formula	symmetry	case	lab value	theory	remark	result
EuBeP (europium beryllium phosphide)	P$\bar{6}$m2	-	-	DFT (r2SCAN)	-	formation energy -0.96 eV per atom
CFe$_2$SiU	#63	spin-restricted	-	DFT (r2SCAN)	-	formation energy -0.20 eV per atom
RuO(SO$_{4}$)	C2/c	-	-	DFT (r2SCAN)	-	ρ$_{calc}$ 4.21 g/cm3; energy relative to competing phases -41 meV per atom; energy of cohesion 4.57 eV per atom
LiFe$_{3}$O$_{6}$ (lithium iron oxide)	R3	-	-	r2SCAN+U	-	computed energy band gap 0.38 eV
CaMn$_{3}$O$_{6}$ (calcium manganese oxide)	R3	-	-	DFT (r2SCAN)	-	ρ$_{calc}$ 4.69 g/cm3; energy relative to competing phases 50 meV per atom; energy of cohesion 5.20 eV per atom
Ge$_{2}$Te$_{3}$	Fdd2	-	-	r2SCAN+rVV10	-	magnetic moment per atom 0.00 μB per atom
K$_{4}$Nb$_{4}$V$_{2}$O$_{17}$ (potassium niobium vanadium oxide)	P3m1	-	-	DFT (r2SCAN)	-	atomic volume 14.6 Å³ per atom
Co$_{3}$(BO$_{3}$)$_{2}$	R3c	-	Co3(BO3)2 (Pnnm): volume 9.49 Å³/atom (diffraction)	DFT (r2SCAN)	-	atomic volume 10.5 Å³ per atom
PbCdSe2	P63mc	no spin	-	r2SCAN+rVV10	-	atomic volume 29.3 Å³ per atom
LiMgNi$_{4}$B$_{3}$ (lithium magnesium nickel boride)	C222	-	-	DFT (r2SCAN)	-	atomic volume 9.8 Å³ per atom
U$_{3}$ON$_{2}$S$_{3}$	Pmmn	-	-	r2SCAN+rVV10	the magnetic order is undecided	largest local moment 1.43 Bohr magnetons; spontaneous magnetization 0.33 T; abs(P(E$_{F}$)) 100 %; energy gain of the FM state over the most stable alternative spin configuration 4 meV per magnetic atom
CsRhCl3	Pm-3m	-	-	r2SCAN+rVV10	-	atomic volume 24.0 Å³ per atom
double perovskite Ba$_{2}$LuIrO$_{6}$	-	-	-	DFT (r2SCAN)	-	atomic volume 14.2 Å³ per atom
Fe$_{2}$Ga$_{7}$N$_{9}$ (iron gallium nitride)	P31m	-	-	r2SCAN+rVV10	-	largest local moment 3.41 Bohr magnetons; spontaneous magnetization 0.00 T; energy gain of the FM state over the most stable alternative spin configuration -458 meV per magnetic atom
Ta10O7	I4/mmm	-	-	DFT (PBE)	-	ρ$_{calc}$ 13.92 g/cm3; energy of cohesion 7.66 eV per atom; density of states at the Fermi level 0.39 per eV per atom
Li$_{4}$SiSe$_{4}$	I$\bar{4}$2m	-	-	hybrid DFT (HSE06)	-	computed minimum direct band gap 4.09 eV